* Ag3Cu3La2Sr (P-62m), under uniaxial strain of +1.6% in the [11-20] direction: r2SCAN meta-GGA volume per atom 23.3 Å³ per atom
* Rb2Sn2SbBi (P3m1): DFT (PBEsol) second-order elastic constant C44 13.52 GPa, Hill-averaged Poisson ratio 0.261, v_L (polycrystal) 2.719 km s⁻¹, isotropic aggregate V_S 1.546 km s⁻¹, θ_D from elastic constants 151.0 K
* Ga5N2Sb3 (Cm): optPBE-vdW theoretical energy band gap 0.00 eV
* CrO6Pd2 (C2/m), in the ferromagnetic phase: TASK net spin moment 0.22 μ_B/atom
* C10H10F6BrN2P (C2/m): HSE06+D3 (remark: doubtful) hole conductivity effective mass (directional harmonic mean) 2.913 mₑ
* Ru3Ga2B2 (Cmmm), +2.4% uniaxial strain along [001]: DFT (PBEsol) volume per atom 11.3 Å³ per atom
* AsO4Sm (I41/a), -0.8% (001) biaxial strain: DFT (PBEsol) volume per atom 12.1 Å³ per atom
* Co3IrNi2Ta2 (Cmmm): mBEEF (remark: doubtful: it includes the strain energy of another functional's geometry) heat of formation -0.35 eV atom⁻¹
* HfTaW2 (Fm-3m): PET-MAD-S 1.6 (machine-learned potential) heat of formation 0.04 eV atom⁻¹
* Fe2Ge2Yb (I4/mmm), in the ferromagnetic phase: BLYP (remark: doubtful: it includes the strain energy of another functional's geometry) heat of formation -0.30 eV atom⁻¹
* Ca2MnSe3 (Cmcm), spins ferromagnetic: r2SCAN meta-GGA net spin moment 0.83 μ_B/atom
* LaMnO6Sb (P312), P = 9 GPa: HSE06 hybrid DFT theoretical energy band gap 4.29 eV
* Cu2ScZn (Pm-3m): r2SCAN meta-GGA heat of formation -0.20 eV atom⁻¹
* Y2HfO5 (Cmcm), +2.4% biaxial strain in the (001) plane: DFT (PBEsol) volume per atom 15.7 Å³ per atom
* Ni3B2 (Imma): r2SCAN meta-GGA volume per atom 9.3 Å³ per atom
* PdPbS4 (P2/m): rev-vdW-DF2 ρ 6.227 g/cm³, mean distance to the closest neighbouring atom 2.484 Å, a-axis lattice constant 4.705 Å, unit cell dimension b 3.776 Å, unit-cell edge length c 6.634 Å, lattice parameter β (conventional cell) 90.82 °
* paraelectric Al2BaO4, -2.4% (0001) biaxial strain: DFT (PBEsol) volume per atom 14.3 Å³ per atom; vs expt.: unstrained Al2BaO4 (P6322): volume 14.88 Å³/atom (diffraction)
* In3Te4 (R-3m), sheared by +4.5% between the [11-20] and [0001] axes: r2SCAN+D3(BJ) density of states N(E) averaged over approximately E_F ± 0.2 eV 0.194 states/eV per atom, E(ε) − E(0) 2.036 meV atom⁻¹, shear stress 0.464 GPa
* AlO4W (C2/m), -1.2% (001) biaxial strain: GLLB-SC (remark: doubtful) hole conductivity effective mass (directional harmonic mean) 6.226 mₑ
* AgAlO8SSe (C2/m), C2/m atomic arrangement with 0% mixed pairs: HSE06 hybrid DFT ρ 3.868 g/cm³, mean distance to the closest neighbouring atom 1.631 Å, a-axis lattice constant 17.65 Å, unit cell dimension b 5.167 Å, unit-cell edge length c 8.143 Å, lattice parameter β (conventional cell) 120.2 °
* GaNi2S4 (Fd-3m): MACE-MPA-0 (machine-learned potential) heat of formation -0.39 eV atom⁻¹
* AgInTe2 (P-4m2): r2SCAN meta-GGA ρ 5.833 g/cm³, mean distance to the closest neighbouring atom 2.794 Å; vs expt.: AgInTe2 (chalcopyrite, I-42d): density 6.12 g/cm³ (X-ray)
* Sr3Ga3Ge2TaO14 (P321): r2SCAN meta-GGA (remark: doubtful) hole conductivity effective mass (directional harmonic mean) 3.286 mₑ
* ClFH4Na6 (C2/m): DFT (PBEsol) θ_D from elastic constants 415.2 K